Simulation summary

trigonal H2Mg2O3 (P-3m1, #164) / QSGW / calculated band gap: 8.23 eV
monoclinic Ni3Pt4Co2 (C2/m, #12) / DFT-PBEsol / calculated band gap: 0.00 eV
triclinic C30H12O4 (P-1, #2) / DFT (LDA) / calculated band gap: 1.37 eV [experiment: C30H12O4 (P-1): optical gap = 2.2 eV (film, UV-vis absorption onset)]
Ta2N (P-31m), +1.5% biaxial strain in the (0001) plane, other dimensions held / DFT-HSE06 / calculated band gap: 0.00 eV [experiment: unstrained Ta2N (phase not stated): band gap = 0 eV (metallic, no gap)]
orthorhombic ordered Hf1.5Ti0.5N (Amm2, #38), -0.5% equibiaxial strain in (001) / DFT-PBEsol / calculated band gap: 0.00 eV
AgRuNi2C (P4/mmm) / AM05 / calculated band gap: 0.00 eV
monoclinic Cu2Ni (C2/m, #12), 16 GPa / PBEsol+DMFT / calculated band gap: 0.00 eV
1T-zirconium(IV) telluride (P-3m1, #164), ε_[11-20] = +1%, uniaxial / DFT-PBEsol / calculated band gap: 0.00 eV
VSn (P6/mmm), +2% biaxial strain in the (10-10) plane / DFT-PBEsol / calculated band gap: 0.00 eV
hexagonal GaIn3Zn2Mg12 (P-6, #174), +1% equibiaxial strain in (10-10) / DFT-HSE06 / calculated band gap: 0.00 eV
orthorhombic Hg4SnSeTe4 (Imm2, #44) / DFT-HSE06 / calculated band gap: 0.63 eV
trigonal GaCoFe (P3m1, #156), using the FeCoAl cell parameters / DFT-r2SCAN / calculated band gap: 0.00 eV
triclinic C18H10Cl2 (P-1, #2), 2 GPa / HSE06+D3(BJ) / calculated band gap: 1.59 eV
hexagonal SnTa4C2S (P-6m2, #187) / MS2 / calculated band gap: 0.00 eV
rhombohedral WY6O12 (R-3, #148), 8 GPa / DD-RSH-CAM / calculated band gap: 5.43 eV
KNbO3 (Pm-3m), +3% uniaxial strain along [001], other dimensions held / DD-PBE0 / calculated band gap: 2.60 eV
orthorhombic Pd5Lu2B4 (Fmmm, #69) / DFT-HSE06 / calculated band gap: 0.00 eV
rhombohedral ordered Mg0.8Zn0.2Se (R3m, #160) / sX-LDA / calculated band gap: 2.77 eV
trigonal Ti2Mo3Se7Te3 (P3m1, #156) / DFT-HSE06 / calculated band gap: 0.00 eV
rhombohedral WO2 (tungsten(IV) oxide) (R3m, #160) / rev-vdW-DF2 / calculated band gap: 1.02 eV
C3BrN (P21/m) / DD-r²SCANH / calculated band gap: 6.35 eV
monoclinic WNb12O33 (C2, #5), +0.5% equibiaxial strain in (100) / RS-DDH / calculated band gap: 3.72 eV
triclinic C9H8ClNO3 (P-1, #2), 6 GPa / TASK / calculated band gap: 3.24 eV
trigonal CdHgMg2Se4 (P3m1, #156) / PBE0 / calculated band gap: 2.16 eV
monoclinic Bi2Sn2Ag3Cu3 (Pm, #6) / DFT-PBEsol / calculated band gap: 0.00 eV
rhombohedral SnNS3 (R-3, #148), -3.6% axial strain along [11-20] at fixed cross-section / DFT-HSE06 / calculated band gap: 0.00 eV
trigonal Ga2Sb4N3P3 (P3m1, #156) / HSEsol / calculated band gap: 0.00 eV
Heusler SnCo2Mn, ε_[110] = +3%, uniaxial / OFR2 / calculated band gap: 0.00 eV
orthorhombic In8Ir2CaSr (Pmm2, #25) / DFT-PBEsol / calculated band gap: 0.00 eV
monoclinic indium digermanate, -1.2% equibiaxial strain in (100) / PBE0-1/3 / calculated band gap: 5.55 eV [experiment: unstrained In2Ge2O7 (C2/m): band gap = 4.43 eV]
monoclinic ordered SnS0.5Se1.5 (Cm, #8) / HSE06+D3(BJ) / calculated band gap: 2.42 eV
Ga3Al5N7As (P3m1) / AM05 / calculated band gap: 0.00 eV